First-principles data

We ran r2SCAN+rVV10 on InSnBi (I4_1md) and found that its shear modulus is 16 GPa and its Young's modulus is 42 GPa.
When the (0001) surface of Sr3GaN3 (P63/m) is calculated with DFT-r2SCAN, the surface energy is 0.60 J/m².
When RaGa2O4 (P6_3) is calculated with DFT-r2SCAN, the energy of formation is -2.41 eV per atom.
When Sr2Al2O5 (Ima2) is calculated with DFT-HSE06, the net moment is 0.00 μB per atom.
When BiTe (P-3m1) is calculated with r2SCAN+D4, with independent particles, the film's extinction coefficient k at 193 nm is 1.05 and the film's refractive index n at 193 nm is 1.21.
We ran DFT-r2SCAN on the (001) surface of CuIn5S8 (P-42m) and found that its ionization potential is 6.25 eV.
When the (10-1) surface of Ho6BeS5 (C2/m) is calculated with DFT-r2SCAN, the surface energy is 0.83 J/m².
When Rb2LiGaF6 (R-3m) is calculated with DFT-r2SCAN, the volume is 14.0 Å³ per atom. In experiments on it, the volume is 14.17 Å³/atom (diffraction).